rev-vdW-DF2 gives the (10-10) surface of hcp Pb in P63/mmc (12.0 Å film) a work function of 3.97 eV. As measured, Pb (Fm-3m) has a work function of 4.25 eV.
BLYP gives Nb3TaN4 in C2 (remark: doubtful: it includes the strain energy of another functional's geometry) a formation energy of -1.02 eV per atom.
optB88-vdW gives AlRu2Nb in Fm-3m a density of states within about 0.4 eV of the Fermi level of 0.120 states/eV per atom.
PET-OMAD-S (machine-learned potential) gives Pb4Te3S in Pm-3m a shear modulus (Hill average) of 21.35 GPa, a Young's modulus (Hill average) of 55.27 GPa, a Poisson's ratio (Hill average) of 0.294, a longitudinal speed of sound in a polycrystal of 3.003 km/s, a transverse speed of sound in a polycrystal of 1.621 km/s and an elastic Debye temperature of 170.1 K.
PBE+D3(BJ) gives a substitutional tellurium impurity at the selenium site (Te_Se) (next to 3 In) in GaInSe2 in R3m (1-in-14 replacement) a substitution energy of 0.64 eV.
GGA-PBEsol predicts that NbVO4 in Imm2 has a lattice constant a of 3.945 Å, a lattice constant b of 6.146 Å, a lattice constant c of 8.684 Å, a density of 3.278 g/cm³, a mean distance to the nearest neighbour of 1.858 Å and a shortest distance between two atoms of 1.811 Å.
PET-OMAD-S (machine-learned potential) predicts that the (100) surface of Nb2C in Pnma (10.9 Å film) has a surface energy of 2.98 J/m².
EAM (force field) gives a (110) slab of PdCoFe in I4mm (3.9 Å thick film) a surface energy of 1.83 J/m².